{"formula": "scheelite CaWO4", "case": "geometry optimized with r2SCAN", "xc": "DD-RSH-CAM with spin-orbit coupling", "calculated Eg [eV]": 7.30}
{"formula": "CaV2O6", "sg": "C2/m", "xc": "vdW-DF2", "calculated Eg [eV]": 2.56}
{"formula": "SnGeS3", "sg": "P21/c", "case": "on the r2SCAN+rVV10 structure", "xc": "G₀W₀@r2SCAN", "calculated Eg [eV]": 2.54, "experiment": "band gap = 2.23 eV"}
{"formula": "defect chalcopyrite HgGa2S4", "sg": "I-4", "case": "on the r2SCAN structure", "xc": "G₀W₀@r2SCAN", "calculated Eg [eV]": 3.03, "experiment": "band gap = 2.84 eV"}
{"formula": "demicheleite-(Cl) (BiSCl)", "sg": "Pnma", "case": "on the r2SCAN+rVV10 structure", "xc": "G₀W₀@HSE06", "calculated Eg [eV]": 2.98, "experiment": "band gap = 1.9 eV (powder)"}
{"formula": "MgO", "sg": "Fm-3m", "xc": "PBE0", "calculated Eg [eV]": 7.30, "experiment": "band gap = 8.0 eV (rock-salt, approximate value)"}
{"formula": "half-Heusler ErPdBi", "xc": "r²SCAN", "remark": "4f levels left out", "calculated Eg [eV]": 0.00}
{"formula": "Cs3Bi2Br9", "sg": "P-3m1", "case": "r2SCAN+rVV10 optimized structure", "xc": "G₀W₀@r2SCAN", "calculated Eg [eV]": 4.09, "experiment": "optical gap = 2.62 eV (powder, absorption edge)"}
{"formula": "CaFe2O4-type SrIn2O4", "case": "geometry optimized with r2SCAN", "xc": "PBE0", "calculated Eg [eV]": 4.17, "experiment": "optical gap = 3.8 eV (from a Tauc plot, at an unstated temperature, by diffuse reflectance, on a powder)"}
{"formula": "LaSbS2Br2", "sg": "P21/c", "case": "on the r2SCAN+rVV10 structure", "xc": "CAM-B3LYP", "calculated Eg [eV]": 5.73}
{"formula": "monoclinic GaTe", "sg": "C2/m", "case": "r2SCAN+rVV10 optimized structure", "xc": "G₀W₀@r2SCAN", "calculated Eg [eV]": 1.93, "experiment": "band gap = 1.66 eV (298 K)"}
{"formula": "Cs3Sb2Br9", "sg": "P-3m1", "xc": "HSE06, corrected for spin-orbit coupling", "calculated Eg [eV]": 2.36, "experiment": "optical gap = 2.52 eV (powder, absorption edge)"}